| compound | symmetry | system | theory | remark | result | observed |
|---|---|---|---|---|---|---|
| CaBaS2 | R-3m | - | SevenNet-0+D3(BJ) (machine-learned potential) | - | V/N 27.2 Å^3/atom | - |
| Zn2SSe | R3m, no. 160 | (11-20) slab, 7.9 Å thick film | DFT-LDA | - | conduction band minimum below the vacuum level 3.56 eV | - |
| ZrTiS2Se2 | P3m1, no. 156 | bromine substituting for selenium (BrSe) (next to 3 Zr), -3% biaxial strain in the (0001) plane, 1/8 doping | DFT (PBE) | - | theoretical gap between the highest occupied and lowest unoccupied levels 0.000 eV | - |
| MgScAlO4 | R3m, no. 160 | (11-20) slab, 8.2 Å thick film | revPBE | doubtful: it includes the strain energy of another functional's geometry | surface energy γ 1.16 J/m2 | - |
| hexagonal GdCl3 | - | (0001) slab, 8.1 Å thick film | DFT (PBE) | - | conduction band minimum below the vacuum level 5.50 eV | - |
| CoNi3 | P63/mmc, no. 194 | - | EAM (force field) | - | V/N 11.3 Å^3/atom | - |
| Mg2SnSe3 | Immm | Ga substituting for Sn, 1 in 5 | MACE-MPA-0 (machine-learned potential) | - | substitution energy E_sub -0.17 eV | - |
| alpha-GaGeTe | - | two-dimensional structure, 2 ML | SevenNet-l3i5+D3(BJ) (machine-learned potential) | - | cleavage energy Ecl 0.33 J/m2 | - |
| 2H-Si | - | (0001) slab, hydrogen-terminated film, 19.1 Å thick | HSE06 hybrid DFT | - | theoretical minimum direct energy gap 1.848 eV | bulk Si (Fd-3m): smallest direct gap = 3.4 eV (298 K, at Γ) |
| ZrMo2O8 | P-3m1, no. 164 | two-dimensional structure, 2 ML | PBE0@PBE | - | valence band maximum below the vacuum level 10.38 eV | - |
| orthorhombic-II HfO2 | - | (0 0 1) slab, 13.0 Å thick film | SevenNet-0 (machine-learned potential) | - | surface energy γ 0.88 J/m2 | - |
| TiVO4 | P-421m | (100) surface, 4.6 Å film | r2SCAN meta-GGA | - | work function Φ 5.55 eV | - |
| ScTe | P63/mmc, no. 194 | - | r2SCAN meta-GGA | - | lattice parameter a 4.138 Å; lattice parameter c 13.76 Å | a = 4.097, c = 13.602 Å (293 K, diffraction) |
| WMoS2Se2 | Cm | sheet, 2 layers | GLLB-SC | - | electron effective mass 0.45 m₀ | - |
| TiTa3NbC5 | Imm2, no. 44 | (0 1 0) slab, 8.9 Å thick film | DFT-LDA | doubtful | density of electronic states g(E) within roughly 0.2 eV on either side of the Fermi level 0.292 states/eV per atom | - |
| 1T-TaS2 | P-3m1 | sheet, 2 layers | rVV10 | - | work function Φ 5.22 eV | TaS2 (P-3m1): work function = 5.2 eV |